DFT results

β-cristobalite SiO2 (I-42d), +2% equibiaxial strain in (001) by LDA -> calculated band gap 5.51 eV; vs expt.: unstrained SiO2 (amorphous): band gap = 8.9 eV (approximate)
trigonal MgGeN2 (P3m1), (0001) biaxial strain, ε∥ = +1.6%, ε⊥ = 0 by PBEsol (remark: doubtful: the gap is so narrow that the bands may be crossed or inverted) -> calculated band gap 0.02 eV; vs expt.: MgGeN2 (Pna21): band gap = 4.28 eV (film, optical transmittance)
zinc-blende ZnS (F-43m), -3% equibiaxial strain in (001) by GLLB-SC -> calculated band gap 3.77 eV; vs expt.: unstrained ZnS (cubic, F-43m): band gap = 3.67 eV (298 K)
BV2 (P-3m1), on the lattice of CV2 by LDA (VWN) -> calculated band gap 0.00 eV
SiSn (P-6m2), -1.6% biaxial strain in the (0001) plane by LDA (remark: doubtful: the gap is so narrow that the bands may be crossed or inverted) -> calculated band gap 0.04 eV
ilmenite CdTiO3 (R-3) by PBE0 -> calculated band gap 5.38 eV; vs expt.: CdTiO3 (R-3): band gap = 4.03 eV (film, 174.85 nm, UV-Vis transmission)
tetragonal HgMgS2 (P-4m2) by RPBE+SOC -> calculated band gap 1.32 eV
BN (P-6m2) by GW (G0W0@PBE) -> calculated band gap 5.95 eV; vs expt.: optical gap = 6.04 eV (deep-UV cryogenic micro-photoluminescence of the exciton)
cubic ZnAgP (F-43m) by HSE03 -> calculated band gap 0.00 eV
hexagonal close-packed Mg, under an applied pressure of 6 GPa by PBE -> calculated band gap 0.00 eV; vs expt.: Mg (P63/mmc) at ambient pressure: band gap = 0 eV (a metal, no gap)
trigonal GaAlScN3 (P3m1) by PBE -> calculated band gap 1.40 eV
tetragonal SnGeSi4 (I-4m2), +1.5% equibiaxial strain in (001) by PBEsol (remark: doubtful: the gap is so narrow that the bands may be crossed or inverted) -> calculated band gap 0.13 eV
MgZn2O3 (I4/mmm) by HSE06 -> calculated band gap 3.39 eV; vs expt.: MgZn2O3 (alloy, P63mc): band gap = 3.99 eV (film, optical transmission)
rhombohedral MoTiN (R3m) by r2SCAN -> calculated band gap 0.00 eV
delafossite InAgO2 by HSE06@PBE -> calculated band gap 1.52 eV; vs expt.: band gap = 2.0 eV
diamond cubic Si (Fd-3m), under an applied pressure of 4.5 GPa by HSE06 -> calculated band gap 1.10 eV; vs expt.: Si (Fd-3m) at ambient pressure: band gap = 1.11 eV (300 K)